beta-Si₃N₄, +3% biaxial strain parallel to (11-20) by DFT-PBEsol => volume 11 Å³/atom; vs experimental value: unstrained Si3N4 (P63/m): volume = 10.40 Å³/atom (295 K, diffraction)
VTiC₂ (space group P4/mmm, #123) by PET-OMat-S (machine-learned potential) => volume 10 Å³/atom
Al₅Cu₄Ag (space group C2/m, #12), uniaxially strained by +3.6% along [010] by DFT-PBE => volume 15 Å³/atom
CdMgSiGeO₆ (space group R3, #146) by DFT-r2SCAN => volume 9 Å³/atom
Ni₂GeSi (space group P2₁/m, #11) by DFT-PBE => volume 13 Å³/atom
δ-NbN by DFT-PBE => volume 11 Å³/atom; vs experimental value: volume = 10.47 Å³/atom (diffraction)
Ni₂Ge (space group Pnma, #62), +0.75% biaxial strain parallel to (010) by CHGNet 0.3.0 (machine-learned potential) => volume 12 Å³/atom
GeBi₂Sb₂Te₇ (space group P-3m1, #164) by DFT (LDA) => volume 31 Å³/atom
Nb₂TiHf₃N₆ (space group P-3m1, #164), +0.75% biaxial strain parallel to (0001) by DFT-PBEsol => volume 11 Å³/atom
Li₂SiO₃ (space group Cmc2₁, #36), -1.2% biaxial strain parallel to (001) by PET-MAD-S 1.6+D3(BJ) (machine-learned potential) => volume 9 Å³/atom; vs experimental value: unstrained Li2SiO3 (Cmc21): volume = 9.84 Å³/atom (diffraction)
Nb₂Si₃C₅ (space group R3m, #160), at 4 GPa by DFT (LDA) => volume 11 Å³/atom
Pt2Mo-type VNi2 (space group Immm), -1% uniaxial strain along [010] by MEAM (force field) (remark: doubtful: it relaxed to a cell whose proportions differ from the given one's by over 8%) => volume 12 Å³/atom; vs experimental value: unstrained VNi2 (Immm): volume = 11.57 Å³/atom (diffraction)
TaGe (space group F-43m, #216) by DFT-r2SCAN => volume 25 Å³/atom
ZrGe3O8 (space group P2/m) by MACE-MPA-0 (machine-learned potential) => volume 11 Å³/atom
In2GaP3 (space group P3m1), +0.75% uniaxial strain along [0001] by DFT-PBEsol => volume 24 Å³/atom
Zn₃Cd₂Se₅ (space group R3m, #160) by SevenNet-l3i5+D3(BJ) (machine-learned potential) => volume 25 Å³/atom
ZnW₆SiSe₆ (space group P-6, #174) by DFT-PBE => volume 20 Å³/atom
NbTaC₂ (space group R-3m, #166), -1.5% biaxial strain parallel to (0001) by DFT (LDA) => volume 11 Å³/atom
GeSi3O8 (space group P-4), +1.5% biaxial strain in the (001) plane by DFT-r2SCAN => volume 15 Å³/atom
CdMgS₂ (space group I-42d, #122) by DFT (LDA) => volume 23 Å³/atom
Ga₃InAs₄ (space group Cm, #8) by MACE-MPA-0 (machine-learned potential) => volume 25 Å³/atom
Fe2Pt3Ni3 (space group C2/m) by MACE-MPA-0 (machine-learned potential) => volume 13 Å³/atom
ZnSe, -4.5% biaxial strain parallel to (001) by DFT (LDA) => volume 21 Å³/atom; vs experimental value: unstrained ZnSe (F-43m): volume = 22.55 Å³/atom (diffraction)
InCr₆P₄ (space group P-6m2, #187) by DFT-PBE => volume 13 Å³/atom
TiZrHf₂O₈ (space group P2, #3), +1% biaxial strain parallel to (001) by PET-MAD-S 1.6 (machine-learned potential) => volume 14 Å³/atom
Sn₃Ba₂ (space group Immm, #71) by PET-OMat-S (machine-learned potential) => volume 37 Å³/atom
FeOsSb₃As (space group Pm, #6) by DFT-PBE => volume 20 Å³/atom
Ba3Fe2WO9 (space group P63mc) by PBE+U => volume 14 Å³/atom
YB₆ (space group Pm-3m, #221), +0.75% biaxial strain parallel to (111) by CHGNet 0.3.0 (machine-learned potential) => volume 10 Å³/atom
ZrIn₂N₂S₂ (space group P-6m2, #187), at 2 GPa by DFT-PBE => volume 18 Å³/atom
SnGe7 (space group R3m), +1.5% biaxial strain in the (0001) plane by DFT-PBE => volume 27 Å³/atom
vacancy-ordered double perovskite ZrRb₂Cl₆ (space group Fm-3m, #225) by BLYP => volume 33 Å³/atom; vs experimental value: volume = 29.29 Å³/atom (diffraction)